{"formula": "FeNi₃", "sg": "No. 139", "xc": "DFT (r2SCAN)", "density of states within about 0.2 eV of the Fermi level [states/eV per atom]": 0.856, "mean Fermi velocity [10⁵ m/s]": 2.802, "spin polarisation near the Fermi level [%]": -68.00, "largest spin moment on one atom [μB]": 3.135, "experiment": "FeNi3 (Pm-3m): ordered moment = 2.97 μB (for Fe, neutron diffraction)"}
{"formula": "SrAl₂Te₄", "sg": "No. 97", "xc": "DFT-PBEsol", "computed band gap [eV]": 1.29}
{"formula": "CsIF2", "sg": "P63/mmc", "xc": "DFT (r2SCAN)", "formation energy [eV/atom]": -2.07}
{"formula": "Li₂MgCdBiSb", "sg": "No. 25", "case": "shear strain of +5.4% between the [001] and [100] directions", "xc": "mTASK", "computed smallest direct gap [eV]": 1.409}
{"formula": "Pb₂Sn₂SSe₃", "sg": "No. 25", "case": "uniaxial [010] strain of -1.5%", "xc": "DFT-PBEsol", "volume [Å³/atom]": 26.3}
{"formula": "SrCu₂O₃", "sg": "No. 59", "case": "uniaxial [001] strain of -0.5%", "xc": "hybrid DFT (HSE06)", "computed band gap [eV]": 0.00}
{"formula": "AlInSe₂", "sg": "No. 8", "xc": "DFT (r2SCAN)", "remark": "without LO-TO splitting", "highest zone-center phonon [cm-1]": 344}
{"formula": "orthorhombic SiSe2", "sg": "Ibam", "case": "at 1 GPa", "xc": "DFT (LDA)", "computed band gap [eV]": 1.27, "experiment": "SiSe2 (phase not stated) at ambient pressure: band gap = 2.4 eV"}
{"formula": "CdHgS₂", "sg": "No. 122", "xc": "HISS+SOC", "computed smallest direct gap [eV]": 1.626}
{"formula": "CaNi2Al", "sg": "R-3m", "xc": "DFT-PBEsol", "formation energy [eV/atom]": -0.35}
{"formula": "Cd₅S₃Se₂", "sg": "No. 166", "xc": "PET-MAD-S 1.6 (machine-learned potential)", "volume [Å³/atom]": 21.2}
{"formula": "ZrTe₃", "sg": "No. 11", "xc": "optPBE-vdW", "density of states within about 0.4 eV of the Fermi level [states/eV per atom]": 0.339}
{"formula": "SrLuAuSTe2", "sg": "Cmcm", "xc": "DFT-PBEsol", "formation energy [eV/atom]": -1.26}
{"formula": "NbCoGe", "sg": "No. 186", "xc": "DFT-PBEsol", "lattice constant a [Å]": 4.004, "lattice constant c [Å]": 6.137, "density [g/cm³]": 8.747, "mean distance to the nearest neighbour [Å]": 2.428}
{"formula": "Hg₃Se₂Te", "sg": "No. 44", "xc": "AM05", "shear modulus (Hill average) [GPa]": 15.07, "Young's modulus (Hill average) [GPa]": 40.64, "Poisson's ratio (Hill average)": 0.348, "longitudinal speed of sound in a polycrystal [km/s]": 2.866, "transverse speed of sound in a polycrystal [km/s]": 1.383, "elastic Debye temperature [K]": 147.1}
{"formula": "MgZn4Se3Te2", "sg": "R3m", "xc": "PBEsol+D3", "computed smallest direct gap [eV]": 0.674}